{"formula": "CuGa₄AlTe₈", "sg": "P4̄2m, no. 111", "xc": "r²SCAN", "ΔHf [eV atom⁻¹]": -0.42}
{"formula": "K₂PdCu₂Cl₈", "sg": "C2/m, no. 12", "xc": "PET-OMat-S (machine-learned potential)", "cell volume per atom [Å³/atom]": 26.2}
{"formula": "WGeO4", "sg": "P4/mmm", "case": "at 3 GPa", "xc": "LAK", "density of states within about 0.2 eV of the Fermi energy [states/eV per atom]": 0.570}
{"formula": "SiGe", "sg": "I4̄m2, no. 119", "xc": "r²SCAN", "density of states within about 0.2 eV of the Fermi energy [states/eV per atom]": 0.336, "mean carrier speed at the Fermi energy [10⁵ m/s]": 13.66}
{"formula": "V₃HfSSe₇", "sg": "Cm, no. 8", "xc": "r2SCAN+rVV10", "density of states within about 0.4 eV of the Fermi energy [states/eV per atom]": 0.450, "spin polarization near the Fermi level [%]": 74.00, "largest local spin magnetic moment μ_spin [μ_B]": 1.423}
{"formula": "VSe", "sg": "Cmcm, no. 63", "case": "ε_[010] = +3%, uniaxial", "xc": "PBEsol", "cell volume per atom [Å³/atom]": 17.0, "measured": "unstrained VSe (P63/mmc): volume 16.59 Å³/atom (diffraction)"}
{"formula": "W₅Mo₇", "sg": "P2/m, no. 10", "case": "(001) plane strained biaxially by +2%", "xc": "EAM (force field)", "E_strained − E_unstrained [meV/atom]": 19.10, "mean in-plane stress σ∥ (positive = tensile) [GPa]": 9.481}
{"formula": "WCrO6", "sg": "P4/nmm", "case": "at 15 GPa", "xc": "r²SCAN", "density of states within about 0.4 eV of the Fermi energy [states/eV per atom]": 0.124}
{"formula": "W₂RuCo₅", "sg": "Amm2, no. 38", "case": "ε_[010] = +1.5%, uniaxial", "xc": "r²SCAN", "maximum first-shell W–neighbour separation r_max [Å]": 2.648, "average transverse strain [%]": -0.402}
{"formula": "Hf₃Pt₂NiGe₃", "sg": "P3m1, no. 156", "xc": "PBEsol", "B0 [GPa]": 160}
{"formula": "AuSb₃O₆", "sg": "P2/m, no. 10", "case": "external pressure of 15 GPa", "xc": "WC", "conduction-band effective mass [mₑ]": 1.68}
{"formula": "Zn₃Cd₃SSe₅", "sg": "P3m1, no. 156", "xc": "r²SCAN", "mass per unit volume [g/cc]": 5.278, "average nearest-neighbour interatomic distance [Å]": 2.502, "a [Å]": 4.119, "unit-cell edge length c [Å]": 20.57, "mean Zn-site bond distance (CN = 4) [Å]": 2.470}
{"formula": "monoclinic NaSbS₂", "sg": "C2/c, no. 15", "case": "initialized in the P1̄ phase", "xc": "PBEsol+D3(BJ)", "remark": "doubtful: it includes the strain energy of another functional's geometry", "structural energy difference relative to the C2/m form [meV/atom]": 9.65}
{"formula": "A-type Y₂O₃", "sg": "P3̄m1, no. 164", "xc": "r²SCAN", "elastic stiffness c33 [GPa]": 183.3, "elastic stiffness c44 [GPa]": 88.05, "Poisson's ratio (Hill)": 0.347, "polycrystalline longitudinal elastic wave velocity vl [km/s]": 6.308, "transverse elastic wave velocity in the polycrystal [km/s]": 3.056, "Debye temperature ΘD from the average sound velocity [K]": 429.0, "measured": "Y2O3 (Ia-3): longitudinal speed of sound 6.931 km/s (polycrystal, 99.7% dense, ultrasonic), transverse speed of sound 3.67 km/s (polycrystal, 99.99% dense, ultrasonic pulse-echo); Y2O3 (cubic, Ia-3): Poisson's ratio 0.3 (293 to 1273 K), Debye temperature 465 K (single crystal)"}
{"formula": "Sr₂FeCuO₄", "sg": "C2/m, no. 12", "case": "external pressure of 3 GPa", "xc": "HSE06", "cell volume per atom [Å³/atom]": 14.6}
{"formula": "K₂TlPO₄", "sg": "Imm2, no. 44", "case": "(001) plane strained biaxially by +1.5%", "xc": "PBEsol", "E_strained − E_unstrained [meV/atom]": 1.326, "mean in-plane stress σ∥ (positive = tensile) [GPa]": 1.027}
{"formula": "BaAg₂As₂", "sg": "I4/mmm, no. 139", "xc": "PBEsol", "optical reflectance for 589 nm light [%]": 38.91, "optical constant n at 589 nm": 2.739, "optical constant k at λ = 589 nm": 1.988, "optical constant n at 193 nm": 1.379, "optical constant k at λ = 193 nm": 1.855}
{"formula": "W₅AlN₆", "sg": "P3m1, no. 156", "xc": "HSE06", "calculated bandgap [eV]": 0.00}
{"formula": "Pt₄CoAl₅", "sg": "P4/mmm, no. 123", "xc": "r²SCAN", "remark": "doubtful: it includes the strain energy of another functional's geometry", "ΔHf [eV atom⁻¹]": -0.91}
{"formula": "CrCu3Te4", "sg": "P-43m", "xc": "MGGAC", "density of states within about 0.2 eV of the Fermi energy [states/eV per atom]": 0.418, "spin polarization near the Fermi level [%]": 24.75, "largest local spin magnetic moment μ_spin [μ_B]": 2.664}
{"formula": "BeCu2SiSe4", "sg": "Pmm2", "xc": "SevenNet-0 (machine-learned potential)", "energy relative to the I4̄2m ordering [meV/atom]": 18.93}
{"formula": "Pb₃Cd₂Se₅", "sg": "R3̄m, no. 166", "xc": "BLYP", "conduction-band effective mass [mₑ]": 0.18}
{"formula": "La₂AsSe", "sg": "C2/c, no. 15", "xc": "PET-OMat-S (machine-learned potential)", "B0 [GPa]": 66}
{"formula": "C₂H₈Cl₂N₄S₂Zn", "sg": "P1̄, no. 2", "xc": "MACE-MPA-0+D3(BJ) (machine-learned potential)", "cell volume per atom [Å³/atom]": 13.3}
{"formula": "Sc3BN4", "sg": "Imm2", "xc": "PET-OMat-S (machine-learned potential)", "ΔHf [eV atom⁻¹]": -1.26}
{"formula": "TiPdAu₆", "sg": "C2/m, no. 12", "xc": "r²SCAN", "ΔHf [eV atom⁻¹]": -0.21}
{"formula": "Mg₂ZrPbO₆", "sg": "R3, no. 146", "xc": "r²SCAN", "cell volume per atom [Å³/atom]": 11.8}
{"formula": "Sc₂AlBN₄", "sg": "P6̄m2, no. 187", "xc": "HSE06", "calculated bandgap [eV]": 1.47}
{"formula": "C6H4F4Br2P2", "sg": "P-1", "case": "at 4.5 GPa", "xc": "r2SCAN+D3(BJ)", "cell volume per atom [Å³/atom]": 12.3}
{"formula": "Al₃Ga₄N₄P₃", "sg": "Imm2, no. 44", "case": "ε_[010] = +3%, uniaxial", "xc": "BEEF-vdW", "calculated minimum direct band gap [eV]": 0.187}
{"formula": "La₃Pt₂N₃P₂", "sg": "I4/mmm, no. 139", "xc": "HISS", "cell volume per atom [Å³/atom]": 16.9}
{"formula": "MgLa₂FeO₆", "sg": "C2/m, no. 12", "xc": "PBEsol", "ΔHf [eV atom⁻¹]": -2.81}